Calculated properties

ordered Ga0.875Al0.125Te0.375Se0.625 (space group P3m1, #156), -1.5% biaxial strain in the (0001) plane by r²SCAN+D3(BJ) => unit-cell edge length a 3.819 Å, lattice parameter c 33.10 Å, density 5.134 g cm⁻³, average nearest-neighbor distance 2.477 Å, d_min(Te–first shell) 2.595 Å, longest Te bond length in the first coordination shell 2.598 Å
SrCaZnP2 (space group Cmc21, #36), -3% biaxial strain in the (001) plane by HSE06 hybrid DFT => unit-cell edge length a 4.032 Å, length of lattice vector b 15.72 Å, lattice parameter c 7.205 Å, density 3.709 g cm⁻³, average nearest-neighbor distance 2.622 Å, d_min(P–first shell) 2.397 Å
TiIrGe (space group Pnma, #62) by r2SCAN meta-GGA => unit-cell edge length a 6.294 Å, length of lattice vector b 3.944 Å, lattice parameter c 7.363 Å, density 11.37 g cm⁻³, average nearest-neighbor distance 2.525 Å, minimum distance from Ir to any other atom 2.435 Å [measured: a = 6.267, b = 3.944, c = 7.362 Å (polycrystal, 295 K, powder XRD, on the paper's own axes)]
Cd7BeS6Se2 (space group P3m1) by HSE06 hybrid DFT => unit-cell edge length a 4.120 Å, lattice parameter c 27.14 Å, density 4.771 g cm⁻³, average nearest-neighbor distance 2.485 Å, d_min(Cd–first shell) 2.535 Å, longest Cd bond length in the first coordination shell 2.648 Å
CrIr3 (space group P63/mmc, #194) by GGA-PBEsol => unit-cell edge length a 5.379 Å, lattice parameter c 4.267 Å, density 19.53 g cm⁻³, average nearest-neighbor distance 2.626 Å, d_min(Cr–first shell) 2.626 Å, longest Cr bond length in the first coordination shell 2.690 Å
RbMg4Sb3 (space group P4/mmm, #123), -1% uniaxial strain along [001] by HSE06 hybrid DFT => unit-cell edge length a 4.719 Å, lattice parameter c 11.20 Å, density 3.648 g cm⁻³, average nearest-neighbor distance 2.988 Å, d_min(Sb–first shell) 2.817 Å, longest Sb bond length in the first coordination shell 2.979 Å
Ag3Cu3Pt (space group Cmcm, #63) by r2SCAN meta-GGA => unit-cell edge length a 3.962 Å, length of lattice vector b 26.01 Å, lattice parameter c 3.955 Å, density 11.56 g cm⁻³, average nearest-neighbor distance 2.634 Å, d_min(Cu–first shell) 2.466 Å
Al3Ga4N4P3 (space group Imm2, #44) by r²SCAN+rVV10 => unit-cell edge length a 3.475 Å, length of lattice vector b 3.478 Å, lattice parameter c 33.66 Å, density 4.153 g cm⁻³, average nearest-neighbor distance 2.080 Å, d_min(P–first shell) 2.271 Å